## ordered Sn0.5Ge8.5As [No. 160]
r²SCAN+rVV10 results
mean atomic volume: 23.1 A^3/atom

## tetragonal strontium titanium oxide, sodium substituting for strontium
the study of a defect (r²SCAN, against HSE06's band edges) results
ΔH_f of the defect at E_F = E_VBM + E_g/2 in its most favorable growth limit: 0.32 eV

## Mg2OS [No. 59], (001) slab
DFT-r2SCAN results
γ_surf: 0.66 J/m^2

## K2Zn3H8 [No. 7]
DFT-HSE06 results
calculated E_g^dir: 5.00 eV

## ordered SrHf0.5Ti0.5O3 [No. 7], (010) slab
DFT-r2SCAN results
γ_surf: 1.23 J/m^2

## Ni2ZrSb [No. 62]
DFT-r2SCAN results
calculated band gap: 0.00 eV

## Y2ScSi2 [No. 127], nitrogen at an interstitial site
DFT-r2SCAN results
binding energy of a single interstitial N atom: 3.81 eV
V(host + one N atom) − V(host): 0.4 Å3
ΔM_tot of the cell on adding one N atom: -0.63 Bohr magnetons

## cobalt diantimonide [No. 14]
DFT-r2SCAN results
remark: the magnetic order is undecided
magnetization M: 0.05 μB per atom

## CuIn2VSe4 [No. 5], (001) slab
r²SCAN+rVV10 results
γ_surf: 0.21 J/m^2

## Ti4GaGe [No. 51]
DFT-r2SCAN results
ΔE_f: -0.54 eV atom⁻¹

## Ni2As2O7 [P-3]
r²SCAN+rVV10 results
mean atomic volume: 10.4 A^3/atom
experiment: Ni2As2O7 (P1): volume = 11.44 Å³/atom (295 K, diffraction)

## Ta49Ni11Si12 [No. 89]
DFT-r2SCAN results
magnetization M: 0.00 μB per atom

## ordered Cd0.5Zn0.5Se0.5S0.5 [No. 160]
DFT-HSE06 results
calculated E_g^dir: 1.63 eV
calculated electronic band gap E_g with SOC included: 1.50 eV
experiment: Cd0.5Zn0.5Se0.5S0.5 (wurtzite, P63mc): band gap = 2.43 eV (film, 300 K, optical transmission), band gap = 2.45 eV (film, 300 K, optical transmission)

## Nb15WC16 [No. 229]
DFT-r2SCAN results
magnetization M: 0.00 μB per atom

## EuIn31As31S [No. 160]
r²SCAN+rVV10 results
remark: the magnetic order is undecided
max. atomic moment: 6.72 Bohr magnetons
μ_0M_s: 0.04 T
min(E_non-FM) − E_FM: -1 meV per magnetic atom

## ScReC2 [P63/mmc], interstitial H
DFT-r2SCAN results
binding energy of a single interstitial H atom: -1.42 eV
V(host + one H atom) − V(host): 3.7 Å3
ΔM_tot of the cell on adding one H atom: 0.00 Bohr magnetons

## BiHgO2Cl [No. 12]
DFT-HSE06 results
calculated band gap: 3.11 eV

## Cu2S [P6322]
DFT-r2SCAN results
mean atomic volume: 15.8 A^3/atom
experiment: Cu2S (P43212): volume = 15.02 Å³/atom (diffraction)

## (NH4)2ThW6(HS3)2(S2)4S2Cl12 [P-1], (10-1) surface, against: water
band alignment (HSE06, as a correction to r²SCAN+rVV10) results
remark: about 0.8 eV more on a face of like energy
depth of the valence band edge below the water oxidation level at pH 7 with the HSE06 hybrid functional: 0.61 eV

## Li2HgAl2S5 [No. 5], start: r²SCAN
G0W0@r²SCAN results
lowest direct E_g^QP (G0W0 from r2SCAN): 3.99 eV
lowest direct bandgap relative to the fundamental bandgap (one-shot GW from r2SCAN): 0.03 eV

## CuSiP2 [No. 122], (100) slab
DFT-r2SCAN results
work function Φ: 5.32 eV

## Sr2Cu2CoO2S2 [I4/mmm]
DFT-HSE06 results
calculated band gap: 2.64 eV

## Nd2Re3B6 [No. 15]
DFT-r2SCAN results
mean atomic volume: 12.4 A^3/atom

## Ho2ScHfRe6Os2 [No. 156]
DFT-r2SCAN results
G: 69 GPa
Young's modulus E: 188 GPa